Within non-SCC DFTB (tight binding), α-cristobalite silicon dioxide (+3% uniaxial strain along [001]) is found to have an atomic volume of 14.0 Å^3/atom. In experiments on unstrained SiO2 (P41212), the volume is 14.35 Å³/atom (diffraction).

Within r2SCAN+D4, LiLuC₂O₆ (space group #148) (+1.6% uniaxial strain along [0001]) (remark: without LO-TO splitting) is found to have a highest phonon wavenumber at q = 0 (without LO–TO splitting) of 1448 cm-1.

NiCo₂Sn₂ (space group #156) was studied in DFT (LDA), where its E_form equals -0.11 eV/atom.

Rb₂Li₄PSb (space group #25) (on the lattice of Cs2Li4PSb) was studied in DFT-r2SCAN, where its lowest optical phonon frequency at Γ (imaginary shown as negative) equals 31.90 cm-1.